At the HSE06 level, ScZr3C in Pm-3m, #221 shows a V/N of 19.8 Å³/atom.
At the WC level, PbHgSSe in P3m1, #156 shows a V/N of 28.4 Å³/atom.
According to LDA, Ca2RhCuN in P4/mmm, #123 has a V/N of 17.4 Å³/atom.
According to r²SCAN, PtAlPb in F-43m has a V/N of 21.2 Å³/atom.
According to MACE-MPA-0+D3(BJ) (machine-learned potential), wurtzite boron nitride has a V/N of 5.8 Å³/atom. In the lab, BN (F-43m) shows a volume of 5.91 Å³/atom (diffraction).
At the PBEsol level, WC-type tantalum nitride shows a V/N of 10.6 Å³/atom. Experiment gives it a volume of 10.78 Å³/atom (diffraction).
According to PBEsol, Hg2Cd3SSe4 in Imm2, #44 has a V/N of 27.7 Å³/atom.
At the PBEsol level, Ba2TlNbO6 in Fm-3m, #225 shows a V/N of 14.8 Å³/atom.
At the HSE06 level, CaRhSi in P4/nmm, #129 shows a V/N of 19.8 Å³/atom.
According to r²SCAN, Li2Ni3Si in R-3m, #166 has a V/N of 12.1 Å³/atom.
At the PBEsol level, HgZnS2 in Pna21, #33 (+1% biaxial strain in the (001) plane) shows a V/N of 22.3 Å³/atom.
According to vdW-DF2, YLiSTe in R-3m, #166 has a V/N of 26.9 Å³/atom.
According to MACE-MPA-0 (machine-learned potential), LaSc3S4 in Pm-3m has a V/N of 20.3 Å³/atom.
At the PBEsol level, Ag2TaPO6 in P-1, #2 shows a V/N of 13.6 Å³/atom.
According to AM05, cubic zirconium nitride has a V/N of 11.8 Å³/atom. Measurements on it find a volume of 11.99 Å³/atom (diffraction).
According to vdW-DF3-opt2, Cs2NaIrCl6 in Fm-3m, #225 (+1.6% uniaxial strain along [110]) has a V/N of 26.9 Å³/atom.
According to PET-OMAD-S (machine-learned potential), Li2O in Pnma (-1.2% biaxial strain in the (001) plane) has a V/N of 7.5 Å³/atom. Measurements on unstrained Li2O (Fm-3m) find a volume of 8.26 Å³/atom (diffraction).
According to HSEsol+SOC, YZnIn2 in C2/m, #12 has a V/N of 21.7 Å³/atom.
At the MACE-MPA-0 (machine-learned potential) level, YbPt2Si2 in I4/mmm, #139 shows a V/N of 17.2 Å³/atom.
According to HSE06, Au4Sn in I4/m, #87 has a V/N of 18.6 Å³/atom.
At the vdW-DF-C09 level, TaInO2 in R-3m, #166 shows a V/N of 14.5 Å³/atom.
According to r2SCAN+rVV10, Sr3Ca3SnS8 in R-3m, #166 has a V/N of 26.0 Å³/atom.
According to HSE12, Sn2Si2CGe3 in Amm2, #38 (at 8 GPa) has a V/N of 19.6 Å³/atom.
At the HSE06 level, RuTi2 in I4/mmm, #139 shows a V/N of 15.0 Å³/atom.